rhombohedral Zr7Ge2As2Te6 (R-3m, #166)
functional: GGA-PBE
net moment: 0.00 μB per atom

Na3Mn2Cl5F2 (C2/m)
functional: r2SCAN+U
energy of formation: -2.14 eV per atom

TiNbAl6 (P4/mmm)
functional: r²SCAN
volume: 15.7 Å³ per atom

MnFeGaO4 (Imma), transition: Curie
functional: PBE+U linear response, Monte Carlo
Curie temperature by linear response: 519 K
observed: MnFeGaO4 (spinel, Fd-3m): Curie temperature 223 K

tetragonal Tl3BrF2 (P4mm, #99)
functional: HSEsol
computed band gap: 3.12 eV

orthorhombic Li2SrCrN3 (Pbca, #61)
functional: r²SCAN
net moment: 0.00 μB per atom

monoclinic AgSnF8 (C2/m, #12)
functional: GGA-PBE
density: 3.85 g/cm³
energy above competing phases: 43 meV/atom
cohesive energy: 3.04 eV/atom

cubic CsMnF3 (Pm-3m, #221)
functional: r²SCAN
largest atomic moment: 4.27 μB
magnetisation: 0.00 T
lead of parallel spins over the best other order: -36 meV per magnetic atom
observed: ordered moment 4.77 μB (for Mn, 10 K, neutron powder diffraction)